* ordered Si0.5Sn0.5 (No. 8): PET-OMat-S (machine-learned potential) volume 27.5 Å³ per atom
* CdZnS2 (P3m1): LDA lowest Γ-point phonon frequency excluding acoustic modes (imaginary reported as negative) 52.80 cm-1
* Hf6O (No. 163), +2% biaxial strain in (0001), no Poisson relaxation: PET-OMat-S (machine-learned potential) total energy per atom referenced to zero strain 12.98 meV atom⁻¹, direction-averaged in-plane stress σip (positive for tension) 5.035 GPa
* InMg10Tl (No. 5): r2SCAN volume 22.5 Å³ per atom
* CNNbTa (No. 160): PBEsol N(E) within ~0.2 eV of EF 0.298 states/eV per atom, mean carrier speed at the Fermi energy 7.869 10⁵ m/s
* AgCuMn2As2 (Pm), +0.75% uniaxial strain along [100]: PBE net spin moment 0.00 μ_B/atom
* titanium aluminide (No. 187), ε_biax = +2% in the (0001) plane: PET-OMat-S (machine-learned potential) (remark: without LO-TO splitting) maximum zone-center phonon frequency (no LO-TO splitting) 341 cm-1
* CsLiO6Ta2 (No. 225): PBE (remark: doubtful) orientationally averaged effective hole mass (harmonic average) 1.531 m₀
* Ba2InSe5Y (No. 36): MACE-MPA-0 (machine-learned potential) volume 31.1 Å³ per atom [observed: volume 29.37 Å³/atom (153 K, diffraction)]
* CoMnNiPt (No. 47), +3% biaxial strain in (001), no Poisson relaxation: PBE net spin moment 1.43 μ_B/atom
* Cd2HgS6Zn3 (No. 156): PBE+D3(BJ) (remark: doubtful: it includes the strain energy of another functional's geometry) formation energy from the elements -0.70 eV per atom
* hafnium ditelluride (No. 164), pressurized to 8 GPa: PBE+D3(BJ) change in cell volume -13.93 %
* AuInLi2 (No. 216): PBE N(E) within ~0.2 eV of EF 0.313 states/eV per atom, mean carrier speed at the Fermi energy 10.39 10⁵ m/s
* GaInSe6Y2 (No. 187), pressurized to 6 GPa: LDA volume 24.3 Å³ per atom
* MoVS4 (P-6m2), +0.5% biaxial strain in the (0001) plane: PBEsol calculated VBM–CBM gap 0.00 eV
* scandium aluminate perovskite (No. 62), ε_biax = +1.5% in the (010) plane: PBEsol total energy per atom referenced to zero strain 5.027 meV atom⁻¹, direction-averaged in-plane stress σip (positive for tension) 5.964 GPa